First-principles data

## LiCd3Co4Mn8S16 (P-4m2)
r2SCAN results
largest atomic moment: 4.11 μB
magnetisation: 0.47 T
size of the spin polarisation at Fermi level: 100 %
lead of parallel spins over the best other order: -157 meV per magnetic atom

## Sn$_3$VO$_5$ (Pmmn, No. 59)
r2SCAN+U+rVV10 results
remark: the magnetic order is undecided
largest atomic moment: 1.55 μB
magnetisation: 0.00 T
size of the spin polarisation at Fermi level: 0.00 %
lead of parallel spins over the best other order: 0.0 meV per magnetic atom

## SrY2Te4 (Cmcm)
r2SCAN+rVV10 results
volume: 34.2 Å³ per atom

## LiBaCuGeSe$_4$ (I-4, No. 82)
DD-r2SCANH with spin-orbit coupling results
excess of the least direct gap over the band gap by DD-r2SCANH: 0.00 eV

## Er$_2$Mn$_2$O$_7$ pyrochlore
r2SCAN+U results
density: 7.75 g/cm³
energy above competing phases: -62 meV/atom

## YMo$_5$ (P2$_1$/c, No. 14)
r2SCAN results
net magnetic moment: 0.01 μB per atom

## Ni$_2$In$_2$O$_5$ (C2/c, No. 15)
r2SCAN+U results
volume: 11.6 Å³ per atom

## Ir3O5 (Pm)
r2SCAN results
density: 12.45 g/cm³
energy above competing phases: 55 meV/atom
cohesive energy: 5.28 eV/atom
states at Fermi level: 0.53 per eV per atom

## LaBiPdS$_5$ (P2$_1$, No. 4)
r2SCAN+rVV10 results
computed band gap: 0.88 eV

## Ga$_2$O$_3$ (I4/m, No. 87), without spin polarization
r2SCAN results
volume: 11.4 Å³ per atom
experimental value: Ga2O3 (C2/m): volume 10.44 Å³/atom (273 K, diffraction)

## Y2Fe3Ru (R-3m)
r2SCAN results
formation energy: -0.12 eV per atom

## La$_4$Co$_2$Sn$_5$ (C2/m, No. 12)
r2SCAN results
formation energy: -0.66 eV per atom